First-principles data

When GeSi7C8 (P3m1, No. 156) is calculated with GGA-PBE, the volume per atom is 10.7 Å3/atom.

When Pb2SSe (P4/mmm, No. 123) is calculated with r²SCAN, the volume per atom is 28.1 Å3/atom.

We ran GGA-PBEsol on SrAl2ZrO6 (R32, No. 155) (external pressure of 4.5 GPa) and found that its volume per atom is 10.0 Å3/atom.

We ran PBE+D3(BJ) on SnSSe (P-3m1, No. 164) (under biaxial strain of +1.5% in the (0001) plane) and found that its volume per atom is 24.4 Å3/atom.

When TaW2Mo3C6 (P3m1) (+0.75% biaxial strain in the (0001) plane) is calculated with PET-MAD-S 1.6 (machine-learned potential), the volume per atom is 10.8 Å3/atom.

We ran MACE-MPA-0 (machine-learned potential) on SbAlP2 (P-4m2, No. 115) and found that its volume per atom is 24.7 Å3/atom.

When TaNbBi2 (Imm2, No. 44) is calculated with PET-OMAD-S (machine-learned potential), the volume per atom is 22.4 Å3/atom.

When CoCu (R-3m, No. 166) is calculated with GGA-PBEsol, the volume per atom is 10.9 Å3/atom.

When Mg10TlIn (C2, No. 5) (under biaxial strain of -1.2% in the (001) plane) is calculated with GGA-PBE, the volume per atom is 22.9 Å3/atom.

When wurtzite SiGe is calculated with PBE+SOC, the volume per atom is 22.1 Å3/atom.

We ran GGA-PBEsol on Mg3CdO4 (Pm-3m, No. 221) and found that its volume per atom is 10.6 Å3/atom.

When GaAlN2 (P3m1, No. 156) is calculated with GGA-PBEsol, the volume per atom is 10.9 Å3/atom.

In the lab, PbO (Pbcm) shows a volume of 19.08 Å³/atom (diffraction). We ran rev-vdW-DF2 on orthorhombic lead monoxide and found that its volume per atom is 19.6 Å3/atom.

When Pb6Sn2Se3Te5 (Amm2, No. 38) (under biaxial strain of -0.5% in the (001) plane) is calculated with GFN1-xTB (tight binding), the volume per atom is 27.1 Å3/atom.

We ran GGA-PBEsol on GeSb2S2Te2 (Cm, No. 8) (external pressure of 0.5 GPa) and found that its volume per atom is 27.5 Å3/atom.

We ran LDA on 4H-SnS2 (P63mc) and found that its volume per atom is 21.7 Å3/atom.